DFT results

| Compound | Space group | Case | experimental value | Method | Remark | Result |
|---|---|---|---|---|---|---|
| tetragonal AlCu2GaS4 | I-4 | - | - | SevenNet-0+D3(BJ) (machine-learned potential) | - | volume 18 Å^3/atom |
| orthorhombic Mo3Ta | Immm | - | - | PET-OMat-S (machine-learned potential) | - | formation energy from the elements -0.1 eV/atom |
| cubic O4SiSn | F-43m | - | - | HSE06 hybrid DFT | - | volume 22 Å^3/atom |
| tetragonal CaFLiSe | P4/nmm | - | - | PET-MAD-S 1.6 (machine-learned potential) | without LO-TO splitting | highest Γ-point phonon frequency 443 cm⁻¹ |
| cubic perovskite BaFeO3 | - | uniaxially strained by +2.4% along [111] | unstrained BaFeO3 (R3m): volume = 13.08 Å³/atom (293 K, diffraction) | DFT (PBEsol) | - | volume 12 Å^3/atom |
| tetragonal Ca2GeHfO6 | I4/m | - | - | HSE06 hybrid DFT | doubtful: two programs disagree under PBEsol | index of refraction at 193 nm 2.313; extinction coefficient k at 193 nm 0.000 |
| Sb3Al2P4As | R3m | - | - | DFT (PBEsol) | doubtful: it relaxed to a cell whose proportions differ from the given one's by over 8% | volume 26 Å^3/atom |
| orthorhombic Co2Ni3 | Immm | - | - | BEEF-vdW | doubtful | total magnetic moment per atom 1.1 μB/atom |
| monoclinic CaO5Sn2 | C2/c | - | - | HSE06 hybrid DFT | - | theoretical E_gap 3.3 eV |
| orthorhombic AuInNi | Imma | - | - | PBEsol+DMFT | - | theoretical E_gap 0.0 eV |
| orthorhombic Al2Cu2IrPt | Fmm2 | - | - | PET-OMat-S (machine-learned potential) | - | volume 15 Å^3/atom |
| hexagonal GePdTi | P-62m | uniaxially strained by +1.6% along [0001] | - | r2SCAN meta-GGA | - | average strain perpendicular to the loading direction -0.578 % |
| triclinic C14H12N2O4 | P-1 | - | a = 3.875, b = 8.906, c = 10.016 Å (on the paper's own axes) | r2SCAN+D3(BJ) | - | a-axis length 3.762 angstrom; cell parameter along the b axis 8.804 angstrom; unit-cell parameter c 9.610 angstrom; crystal density 1.543 g/cc; mean nearest-neighbour distance 1.133 angstrom |
| trigonal Cu5MgS5Se | P3m1 | - | - | DFT (PBEsol) | - | formation energy from the elements -0.4 eV/atom |
| tetragonal CoMo2Ru | P4/mmm | - | - | MACE-MPA-0 (machine-learned potential) | - | volume 14 Å^3/atom |
| tetragonal Al8Fe4La | I4/mmm | 5 GPa | - | HISS | doubtful | volume 15 Å^3/atom |